Calculated properties

RhPt2Cu (space group Pmmm) was studied in DFT-r2SCAN (remark: without LO-TO splitting), where its highest zone-center phonon equals 215 cm⁻¹.
Within DFT-PBEsol, Cu2Sb-type MnAlGe (space group P4/nmm) (remark: without LO-TO splitting) is found to have a highest zone-center phonon of 337 cm⁻¹.
ZnCd5Se2Te4 (space group P3m1) was studied in DFT-r2SCAN (remark: without LO-TO splitting), where its highest zone-center phonon equals 190 cm⁻¹.
Ti6HfNb2In3 (space group Cmmm) (+1.2% biaxial strain in the (001) plane) was studied in PET-OMat-S (machine-learned potential) (remark: without LO-TO splitting), where its highest zone-center phonon equals 232 cm⁻¹.
tetragonal NbRuRhAl (space group I-4m2) was studied in DFT-r2SCAN (remark: without LO-TO splitting), where its highest zone-center phonon equals 312 cm⁻¹.
trigonal Li6NI3 (space group P-3m1) was studied in MACE-MPA-0 (machine-learned potential) (remark: without LO-TO splitting), where its highest zone-center phonon equals 654 cm⁻¹.
rhombohedral SrNi3 (space group R-3m) was studied in DFT-HSE06 (remark: without LO-TO splitting), where its highest zone-center phonon equals 196 cm⁻¹.
Within DFT-PBEsol, tetragonal Rb2MnCl5Br (space group I4mm) (remark: without LO-TO splitting) is found to have a highest zone-center phonon of 340 cm⁻¹.
tetragonal SrAgPO4 (space group I-4) was studied in DFT-PBEsol (remark: without LO-TO splitting), where its highest zone-center phonon equals 985 cm⁻¹.
Within DFT-PBEsol, TiRu2Ge (space group Fm-3m) (+5.4% shear strain between [110] and [001]) (remark: without LO-TO splitting) is found to have a highest zone-center phonon of 256 cm⁻¹.
Within DFT-r2SCAN, rhombohedral TiNb2Si2C5 (space group R3m) (constrained to the HfNb2Si2C5 lattice) (remark: without LO-TO splitting) is found to have a highest zone-center phonon of 725 cm⁻¹.
Within PET-OMAD-S (machine-learned potential), rhombohedral ordered Cd0.75Hg0.25S0.5Te0.5 (space group R3m) (remark: without LO-TO splitting) is found to have a highest zone-center phonon of 274 cm⁻¹.
WSn3S3Se5 (space group P3m1) was studied in r2SCAN+rVV10 (remark: without LO-TO splitting), where its highest zone-center phonon equals 341 cm⁻¹.
tetragonal ordered CdSn0.5Si0.5P2 (space group I-42m) was studied in MACE-MPA-0 (machine-learned potential) (remark: without LO-TO splitting), where its highest zone-center phonon equals 404 cm⁻¹.
orthorhombic MgTaIr2 (space group Pmmm) was studied in PET-MAD-S 1.6 (machine-learned potential) (remark: without LO-TO splitting), where its highest zone-center phonon equals 343 cm⁻¹.
Within PBEsol+D3(BJ), orthorhombic silicon carbide (SiC) (space group Cmmm) (at a pressure of 9 GPa) (remark: doubtful: the k-mesh, or the interpolation on it, may be too coarse; without LO-TO splitting) is found to have a highest zone-center phonon of 1462 cm⁻¹. Experiment gives SiC (3-layer polytype, F-43m) at ambient pressure a highest zone-centre phonon of 795 cm⁻¹ (Raman).